Computed values

Calculations on Hf2PtCu (space group P4/mmm) with PBE yield a density of 14.38 g/cm³, an average nearest-neighbour interatomic distance of 2.838 Å, an a-axis length of 3.309 Å, a c-axis lattice parameter of 6.494 Å and an avg. NN distance at the Hf site (14 neighbors) of 3.037 Å.
Calculations on Zr3TiO8 (space group I-42m) (+1.5% biaxial strain in the (001) plane, other dimensions held) with rigid-ion Morse (force field) yield an energy relative to the unstrained structure of 9.856 meV/atom and a mean in-plane normal stress in the tension-positive convention of 9.065 GPa.
Calculations on SiZrO4 (space group I-4m2) with PBE yield a lowest Γ-point phonon frequency excluding acoustic modes (imaginary reported as negative) of 103.7 cm^-1 and an ε_∞ (isotropic average) of 4.103. In the lab, SiZrO4 (phase not stated) shows an electronic permittivity of 3.8 (from refractive index squared).
Calculations on Cd3HgTe4 (space group P-43m) (at 2 GPa) with LDA yield a cell volume per atom of 32 Å³ per atom.
With PBEsol, we obtain for In2CuSn (space group C2/m) (at 1.5 GPa) an a-axis length of 5.659 Å, a lattice parameter b of 3.304 Å, a c-axis lattice parameter of 9.451 Å, a density of 8.041 g/cm³, an average nearest-neighbour interatomic distance of 2.783 Å and a shortest Cu nearest-neighbour distance of 2.663 Å.
With revTPSS, we obtain for Ba4AlSn3 (space group Pmm2) a calculated band gap of 0.0 eV.
With rev-vdW-DF2, we obtain for CrNi3Tl2Se4 (space group P-4m2) a density of 7.721 g/cm³, an average nearest-neighbour interatomic distance of 2.567 Å, an a-axis length of 3.849 Å, a c-axis lattice parameter of 13.83 Å and an avg. NN distance at the Ni site (4 neighbors) of 2.390 Å.
Calculations on platinum disulfide (space group P-3m1) with LDA yield a formation enthalpy of -0.6 eV atom⁻¹. Measurements on it find a formation enthalpy of -108.8 kJ/mol.
Calculations on sodium ferrate(V) (space group Pmn2_1) (+0.8% biaxial strain in the (001) plane) with PBE yield a largest local magnetic moment (spin contribution) of 2.104 Bohr magnetons.
With GW (G0W0@PBE), we obtain for lead titanate (space group R3m) a calculated band gap of 4.0 eV.
Calculations on Bi2TeI (space group R-3m) (+0.75% biaxial strain in the (0001) plane) with CHGNet 0.3.0+D3(BJ) (machine-learned potential) yield a cell volume per atom of 36 Å³ per atom.
Calculations on CsLaP2O7 (space group P4/mmm) with SevenNet-l3i5 (machine-learned potential) yield a formation enthalpy of -2.1 eV atom⁻¹.
Calculations on MgZnO2 (space group P3m1) (at 4 GPa) with GW (G0W0@PBE) yield a calculated min. direct gap of 3.570 eV. In experiments on MgZnO2 (alloy, P63mc), the band gap is 4.5 eV (film).
With PBE+D3(BJ), we obtain for antimony sulfoiodide (space group Pnma) (+2.25% uniaxial strain along [001]) a cell volume per atom of 29 Å³ per atom. As measured, unstrained SbSI (Pnma) has a volume of 29.49 Å³/atom (diffraction).
With PBE, we obtain for Mn2IrPd (space group C2/m) (+2% biaxial strain in the (001) plane, other dimensions held) a magnetization M of 0.0 μ_B/atom.
Calculations on Ge2SnTiO6 (space group P4/mmm) with PBEsol yield an electron band mass of 0.28 m_0.
With PBE, we obtain for YMnAl3 (space group Pnma) a magnetization M of 0.4 μ_B/atom.
Calculations on PbSiCSn (space group R3m) with LDA (remark: doubtful: it includes the strain energy of another functional's geometry) yield a formation enthalpy of 0.2 eV atom⁻¹.
With PBE, we obtain for Mg2GaAl3O8 (space group C2/m) (-1.6% biaxial strain in the (100) plane) an electron band mass of 0.34 m_0.
With LDA, we obtain for Ti2CN (space group R-3m) an electronic DOS in a window of about ±0.2 eV centered on the Fermi energy of 0.340 states/eV per atom and a mean Fermi velocity ⟨v_F⟩ of 5.868 10⁵ m/s.
With PBEsol, we obtain for Al7P4As2Sb (space group Cm) a cell volume per atom of 22 Å³ per atom.
Calculations on rock-salt lithium hydride (+2% biaxial strain in the (001) plane) with MACE-MPA-0 (machine-learned potential) yield an energy relative to the unstrained structure of 1.787 meV/atom and a mean in-plane normal stress in the tension-positive convention of 1.713 GPa.
With SevenNet-0 (machine-learned potential), we obtain for Sn2BiTaO6 (space group R-3) a cell volume per atom of 15 Å³ per atom.
Calculations on TiCoAgAl (space group P4mm) (-3.6% biaxial strain in the (001) plane) with PBEsol (remark: without LO-TO splitting) yield a highest phonon wavenumber at q = 0 (without LO–TO splitting) of 317 cm^-1.